DFT results

DFT (PBE) run on face-centered cubic Pd, at 4.5 GPa finished: volume per atom = 15.1 Å³ per atom [measured: Pd (Fm-3m) at ambient pressure: volume 14.75 Å³/atom (diffraction)]
PBE+SOC run on AlB2-type HfB2 [P6/mmm], at 4 GPa finished: mean density of states in a window of roughly ±0.2 eV centred on EF = 0.098 states/eV per atom
CHGNet 0.3.0 (machine-learned potential) run on zinc-blende ZnS [F-43m], -1% biaxial strain in the (111) plane finished: volume per atom = 20.0 Å³ per atom [measured: unstrained ZnS (F-43m): volume 19.84 Å³/atom (diffraction)]
hybrid DFT (HSE06) run on O2Sn [P2_1/c], on the lattice of ZrO2 finished: theoretical min. direct gap = 2.388 eV [measured: unstrained O2Sn (P42/mnm): band gap 3.3 eV (powder, diffuse-reflectance absorption edge)]
PBE+D3(BJ) run on 1T-NbTe2 [P-3m1] finished: volume per atom = 25.0 Å³ per atom [measured: NbTe2 (C2/m): volume 26.20 Å³/atom (diffraction)]
DFT (PBEsol) run on bromellite (BeO), +1.5% uniaxial strain along [0001] finished: volume per atom = 7.0 Å³ per atom [measured: unstrained BeO (P63mc): volume 6.90 Å³/atom (diffraction)]
DFT (LDA) run on P2ScY [P4/mmm] finished: elastic tensor component C33 = 247.7 GPa, elastic tensor component C44 = 48.84 GPa
HSE06@PBE run on monoclinic AlGaO3 finished: theoretical min. direct gap = 5.354 eV [measured: AlGaO3 (alloy, R-3c): band gap 6.45 eV (film, XPS energy-loss onset)]
CHGNet 0.3.0 (machine-learned potential) run on Na3As-type Na3Sb, at 0.5 GPa finished: volume per atom = 29.4 Å³ per atom [measured: Na3Sb (P63/mmc) at ambient pressure: volume 29.48 Å³/atom (diffraction)]
r2SCAN+rVV10 run on trigonal Bi2Ge2Te5, -1% biaxial strain in the (0001) plane finished: volume per atom = 30.9 Å³ per atom
DFT (r2SCAN) run on Pb3S3SeZn [Pm] finished: volume per atom = 30.8 Å³ per atom
DFT (PBEsol) run on fluorite-type O2Si finished: total-energy difference E − E_P3121 = 1120 meV atom⁻¹
DFT (PBE) run on BiPd2Y5 [I4/mcm] finished: volume per atom = 26.5 Å³ per atom
PET-OMAD-S (machine-learned potential) run on Pb2SSe [P4/mmm] finished: volume per atom = 27.1 Å³ per atom
PET-OMat-S+D3(BJ) (machine-learned potential) run on GaIn2Sb3 [Cc], -0.5% biaxial strain in the (010) plane finished: strain energy per atom = 0.434 meV atom⁻¹, average in-plane stress (σxx + σyy)/2 (tensile > 0) = -0.422 GPa
DFT (PBE) run on MgTe4Zn3 [Pmm2] finished: volume per atom = 30.8 Å³ per atom